Simulation summary

1. tetragonal ordered NaIn$_{0.5}$Al$_{0.5}$Te$_{2}$ (I-4): DFT-r2SCAN volume 36.1 Å^3/atom
2. orthorhombic Na$_{3}$VO$_{4}$ (trisodium orthovanadate) (Pmn2$_{1}$), NSP calculation: DFT-r2SCAN D$_{calc}$ 2.60 g/cm3, atomisation energy per atom 4.75 eV/atom [observed: Na3VO4 (cubic): density = 2.722 g/cm³]
3. U3B2N2 (P-6m2): DFT-r2SCAN volume 13.4 Å^3/atom
4. hexagonal SrHgO$_{2}$ (P6$_{3}$/mcm): DFT-r2SCAN calculated direct gap E$_{g}$^dir 2.66 eV
5. monoclinic KTiTaO$_{5}$ (C2/m): DFT-r2SCAN compression modulus 83 GPa
6. NaBeN (P63/mmc): DFT-PBE D$_{calc}$ 2.50 g/cm3, energy relative to competing phases 77 meV/atom, atomisation energy per atom 3.88 eV/atom
7. tetragonal Co$_{3}$Zn$_{2}$ (P4$_{1}$2$_{1}$2): DFT-r2SCAN site magnetic moment (max.) 1.84 Bohr magnetons, saturation magnetization 0.97 T, magnitude of the spin polarization at the Fermi level 27 %, energy by which FM order is favored over the best competing order 123 meV per magnetic atom
8. tetragonal YMnGa (P4/nmm): DFT-r2SCAN net magnetic moment μ 0.00 Bohr magnetons per atom
9. CrTi2O5 (P2/m): r²SCAN+U volume 10.7 Å^3/atom [observed: CrTi2O5 (C2/c): volume = 10.37 Å³/atom (diffraction)]
10. rhombohedral KYO$_{2}$ (R-3m): DFT-PBE calculated band gap 4.05 eV
11. tetragonal MgAl$_{2}$S$_{4}$ (magnesium thioaluminate) (I-4): DFT-HSE06 calculated direct gap E$_{g}$^dir 4.47 eV [observed: MgAl2S4 (Pnma): optical gap = 4.33 eV (at 13 K, by optical absorption, on a single crystal)]
12. rhombohedral LiNiFeO$_{3}$ (R3m): DFT-r2SCAN volume 9.5 Å^3/atom
13. hexagonal Sc$_{2}$In (P6$_{3}$/mmc): DFT-r2SCAN D$_{calc}$ 4.92 g/cm3, energy relative to competing phases -31 meV/atom, atomisation energy per atom 3.96 eV/atom, total DOS at the Fermi energy 0.88 per eV per atom
14. ReAlSi (I4mm): DFT-r2SCAN shear modulus G 183 GPa, Young's modulus 432 GPa
15. rhombohedral NaRhTe$_{2}$ (R-3m): DFT-HSE06 calculated band gap 0.72 eV
16. hexagonal LiFe$_{6}$Ge$_{6}$ (P6/mmm): DFT-PBE D$_{calc}$ 7.39 g/cm3, energy relative to competing phases -34 meV/atom, atomisation energy per atom 4.31 eV/atom, total DOS at the Fermi energy 0.53 per eV per atom [observed: LiFe6Ge6 (hexagonal, P6/mmm): density = 7.21 g/cm³ (directly measured, not X-ray density)]
17. Cs2CrI2Cl4 (I4/mmm): r²SCAN+U ΔE$_{f}$ -1.47 eV/atom
18. hexagonal Sr$_{3}$CoO$_{5}$ (P6$_{3}$mc): r²SCAN+U D$_{calc}$ 4.84 g/cm3, energy relative to competing phases 110 meV/atom
19. monoclinic CuS (copper(II) sulphide) (C2/c): DFT-PBE D$_{calc}$ 4.42 g/cm3, energy relative to competing phases 57 meV/atom, atomisation energy per atom 3.44 eV/atom, total DOS at the Fermi energy 0.40 per eV per atom [observed: CuS (P63/mmc): cohesive energy = 670.2 kJ/mol, or 3.473 eV per atom (298.15 K, atomisation enthalpy at 298 K); CuS (covellite, P63/mmc): density = 4.68 g/cm³ (specific gravity)]
20. monoclinic Hf$_{2}$GeO$_{6}$ (C2/c): DFT-PBE net magnetic moment μ 0.00 Bohr magnetons per atom
21. NaLaNiRuO6 (R3): r²SCAN+U (remark: the magnetic order is undecided) site magnetic moment (max.) 1.64 Bohr magnetons, saturation magnetization 0.00 T, magnitude of the spin polarization at the Fermi level 0.0 %, energy by which FM order is favored over the best competing order -1 meV per magnetic atom
22. tetragonal BaSiN$_{2}$ (I-42d): DFT-r2SCAN ΔE$_{f}$ -1.26 eV/atom
23. (AsBr2Cl2)(BrCl2) (No. 35): r²SCAN+D4 calculated direct gap E$_{g}$^dir 1.35 eV
24. triclinic Li$_{2}$CoW$_{2}$O$_{8}$ (P-1): a test of r²SCAN+U's magnetic order (no splitting calculated) mean altermagnetic spin-splitting energy calculated with the HSE06 hybrid functional 0.000 eV